trigonal ordered Cd0.5Zn0.5Se0.5Te0.5 [P3m1, #156], under biaxial strain of +1.5% in the (10-10) plane | Stillinger-Weber (force field) | volume 28.6 Å³ per atom
Y2Pt2PSb [R3m] | MACE-MPA-0 (machine-learned potential) | volume 22.4 Å³ per atom
monoclinic Eu2 Ge1 Se4 [P2_1, #4] | PBE+U | volume 29.4 Å³ per atom [lab value: volume 28.02 Å³/atom (diffraction)]
rhombohedral Ag2 Cu3 In2 Ni1 [R3m, #160], at p = 3 GPa | DFT-PBE | volume 15.4 Å³ per atom
trigonal Ge1 Pb1 Sn2 [P3m1, #156], ε_[0001] = -1%, uniaxial | rev-vdW-DF2 | volume 35.0 Å³ per atom
zinc-blende AlAs [F-43m], -1% biaxial strain in the (001) plane | PBE+D3 | volume 23.3 Å³ per atom [lab value: unstrained AlAs (F-43m): volume 22.67 Å³/atom (diffraction)]
trigonal ordered MoS1.5Te0.5 [P3m1, #156], under biaxial strain of -1.5% in the (0001) plane | PBE+D3(BJ) | volume 18.3 Å³ per atom
cubic Al2 Pt1 Ti1 [Fm-3m, #225], ε_[110] = +0.5%, uniaxial | EAM (force field) | volume 16.1 Å³ per atom
rhombohedral ordered CoGe0.25Si0.75 [R3, #146], under biaxial strain of -0.75% in the (0001) plane | DFT-r2SCAN | volume 10.8 Å³ per atom
tetragonal Al2 Co1 Cu1 [P4/mmm, #123], at p = 5 GPa | EAM (force field) | volume 12.8 Å³ per atom
orthorhombic Al2 N4 Sc1 Y1 [Pmm2, #25], Pmm2 configuration, 46% heteroatomic pairs | PW91 | volume 10.9 Å³ per atom
orthorhombic Al6 As2 In1 N5 [Imm2, #44] | PET-MAD-S 1.6 (machine-learned potential) | volume 13.8 Å³ per atom
TaMoN2 [P3m1], +0.5% uniaxial strain along [0001] | PET-OMAD-S (machine-learned potential) | volume 10.2 Å³ per atom
LuCu5 [F-43m], +2% biaxial strain in the (001) plane | DFT-PBEsol | volume 13.9 Å³ per atom
cubic lithium niobate [Pm-3m, #221] | MACE-MPA-0+D3(BJ) (machine-learned potential) | volume 12.6 Å³ per atom [lab value: LiNbO3 (R3c): volume 10.61 Å³/atom (293 K, diffraction)]
hexagonal Mo1 Si1 V1 [P-62m, #189], at p = 3 GPa | PET-OMat-S (machine-learned potential) | volume 14.0 Å³ per atom